orthorhombic IrSi by PBEsol (remark: the lattice has imaginary phonons at 295 K in one or more functionals) -> lattice constant a 5.5329 Å, lattice constant b 3.2251 Å, lattice constant c 6.2723 Å; vs measured: a = 5.546 Å (powder, on the paper's own axes)
organosilicate glass (SiCOH) with two methyl groups to three Si (modelled as Si27C18O45H54), reaction Si-O + H2O → Si-OH + H-O of one molecule with one Si-O bond, at one 1.61 Å bond picked as typical, with the attacked Si bonded to 4 O, and the leaving O to 2 Si at an angle of 145° to the bond by PBE0-D3(BJ) on r²SCAN+rVV10 geometries (remark: barely checked against measurements; the glass is a bond-switching model; probably about 0.2 eV too low, to judge by coupled cluster on molecules) -> transition-state energy (relative to the free gas and the empty glass) 1.42 eV, activation barrier (from the molecule's lowest state beside the bond) 1.85 eV
gaseous GeCl2(OMe2), name: dichloro(dimethyl ether)germanium by ωB97X-D3(BJ) -> Hirshfeld charge on the Ge atom 0.28 e, least positive Hirshfeld charge on one Cl atom -0.24 e, most positive Hirshfeld charge on one Cl atom -0.22 e, Hirshfeld charge on the dimethyl ether ligand 0.19 e
one Al atom on free-standing monolayer 1H-MoSe2 with a vacancy of one Mo and three of its Se neighbours (cut from the upper face) by RPBE on r²SCAN+rVV10 geometries (remark: the same calculation in r2SCAN+rVV10 missed its lab check) -> binding energy (at its deepest site, against the free atom, positive if bound) 3.78 eV, energy relative to the free atom (at the transition state for passing through) -3.34 eV, energy relative to an adatom on the pristine sheet (at its deepest site) -2.99 eV, energy relative to an adatom on the pristine sheet (at the transition state for passing through) -2.55 eV
amorphous 1:3:2 indium-gallium-zinc oxide, O atom (bonded to 2 In and 1 Zn; 3.06 Å from the defect) at an O vacancy (charge 0; the missing O was bonded to 1 In, 1 Ga and 2 Zn; nearest metals Ga at 1.4 Å, Zn at 1.4 Å, In at 2.5 Å, Zn at 2.7 Å and Zn at 3.4 Å) by HSE06 on r²SCAN geometries (remark: such values missed their lab check; a learned potential made the glass; the sign means little, as η is near 1) -> quadrupole coupling C_Q of ¹⁷O -5.07 MHz
alpha-Al2O3 (R-3c), Cl migration by the vacancy mechanism, path: the lowest for long-range travel within one plane, on O's site, paired with a vacancy of O, charge +1 by DD-r²SCAN (remark: not checked against measurements) -> migration barrier 5.22 eV
reaction MoO2(acac)2* + O* → MoO2(CH3C(O)CHC(CH2)O)(acac)* + OH* on Mo(321), acac: acetylacetonate by RPBE//rev-vdW-DF2 (remark: this method puts whole depositions too far uphill) -> reaction energy (each species adsorbed separately) -0.30 eV
bare rutile SnO2(110), ordered monolayer of the phosphonic acid C18H39O3P (R-PO(OH)2 → RPO3H* + H*, R = octadecyl, H* on a surface anion), molecules packed at 3.11 per nm², 2 to a cell by rev-vdW-DF2 (remark: this kind of calculation missed its lab check; sensitive to the slab's thickness; such changes were mostly too negative; a proton has passed between the heads, so the equation gives their average form) -> change in work function on coating (the step in the vacuum level, with no band bending) -1.50 eV